Calculated properties

In experiments on unstrained Ba1 Nb3 O6 (R3m), a = 11.433, c = 3.495 Å (diffraction). When Ba1 Nb3 O6 in R3m (-0.5% uniaxial strain along [0001]) is calculated with PBEsol, the length of lattice vector a is 12.16 angstrom, the c is 2.840 angstrom, the ρ is 7.020 g/cm3, the mean nearest-neighbor separation is 2.117 angstrom, the shortest Nb–X distance (X in the first shell) is 2.061 angstrom and the distance from Nb to its farthest first-shell neighbor is 2.179 angstrom. When a sheet of S1 Se7 Sn2 Zr2 (+1.2% uniaxial strain in its plane, at right angles to a shortest lattice vector) is calculated with PBEsol, the length of lattice vector a is 7.370 angstrom, the lattice parameter b is 13.46 angstrom, the mean nearest-neighbor separation is 2.637 angstrom, the distance between the outermost atomic planes is 3.235 angstrom, the shortest S–X distance (X in the first shell) is 2.528 angstrom and the distance from S to its farthest first-shell neighbor is 2.595 angstrom.